Compound  Symmetry  System  Method  Result  experiment
half-Heusler LiMgSb  F-43m  -  r2SCAN  net spin moment 0.00 μ_B/atom  -
RbIr<sub>4</sub>P<sub>3</sub>  P4/mmm  -  r2SCAN  net spin moment 0.00 μ_B/atom  -
Sb<sub>2</sub>PoTe<sub>2</sub>  P-3m1  -  rev-vdW-DF2  mass per unit volume 6.85 g/cm^3; density of states at the Fermi level 0.00 per eV per atom  -
Na<sub>3</sub>LiTi<sub>2</sub>O<sub>6</sub>  C2/m  -  the Bethe-Salpeter equation (on r²SCAN's bands)  BSE-calculated electron–hole binding energy of the lowest-lying spin-singlet exciton 1.241 eV; E(first bright exciton) − E(S<sub>1</sub>) 122 meV; energy of the first non-dark singlet exciton relative to the lowest singlet 122 meV; first bright exciton's total oscillator strength 1.64 per nm³; f<sub>osc</sub> (first bright exciton, optimal polarization) 4.9 per nm³; energy of the lowest singlet exciton relative to the lowest triplet 79.4 meV  -
BaCu<sub>6</sub>P<sub>2</sub>  P4/mmm  -  r²SCAN+rVV10  formation energy per atom -0.38 eV per atom  -
LiCuS  P63/mmc  -  r²SCAN+rVV10  calculated bandgap 1.36 eV  LiCuS (phase not stated): optical gap = 2.0 eV (assuming indirect transition, sputtered film, optical transmission and reflection)
IrN (iridium mononitride)  F-43m  -  r2SCAN  net spin moment 0.00 μ_B/atom  -
rhombohedral bismuth telluride  R-3m  gap: own, wavelength: 589, thickness: 500  r²SCAN+D3  calculated optical absorption edge minus bandgap 0.24 eV; calculated Kane energy E<sub>P</sub> of the lowest direct interband transition 0.52 eV; spread in the absorption edge across light polarizations 0.02 eV; linear absorption coefficient at a wavelength of 589 nm 100.34 per μm; photovoltaic efficiency limit for an absorber thickness of 500 nm 20.7 %  -
K<sub>2</sub>HgO<sub>2</sub>  I4/mmm  -  r2SCAN  ε<sub>s</sub> 6.0  -
InNbS2  P-6m2  -  PBEsol  phonon-limited electrical resistivity at 300 K in the lowest-resistivity direction 51.02 uOhm cm; electrical resistivity anisotropy ratio (max/min) 1.14; square-wire resistivity ρ (w = 8 nm, T = 300 K) 70.8 uOhm cm  -
Sr<sub>2</sub>H<sub>2</sub>ICl  P4mm  gap: HSE06, wavelength: 1064, thickness: 500  r2SCAN  calculated Kane energy E<sub>P</sub> of the lowest direct interband transition 0.00 eV  -
ScBeC  P6<sub>3</sub>/mmc  -  PBEsol  room-temperature resistivity 12.3 uOhm cm  -
NbRhSi  Pnma  -  r2SCAN  photon-energy span of the hyperbolic band 0.00 eV; CIELAB chroma C*<sub>ab</sub> 3; L* colour parameter 79; CIE a* 1; b* color value (+ yellow, − blue) 3; smallest eigenvalue of the plasma frequency tensor 1.66 eV  -
SbAsTe2I2  P3m1  -  HSE06  calculated minimum direct band gap 1.14 eV  -
sulvanite-type copper tantalum sulfide  -  -  r2SCAN  pressure derivative of the highest zone-centre vibrational frequency -0.62 cm⁻¹ per GPa; mode Grüneisen parameter of the highest-frequency zone-center phonon -0.06; Raman pressure coefficient ∂ω/∂p (highest-frequency Raman line) -0.62 cm⁻¹ per GPa; lowest mode Grüneisen parameter among Γ-point phonons above 50 cm⁻¹ -0.06; bulk modulus from hydrostatic compression 42 GPa; highest Γ-point phonon frequency without LO–TO splitting 420 1/cm  Cu3TaS4 (P-43m): highest zone-centre phonon = 413 cm⁻¹ (nanostructure, Raman)
KBaP  F-43m  -  r2SCAN  cell volume per atom 37.1 Å3/atom  -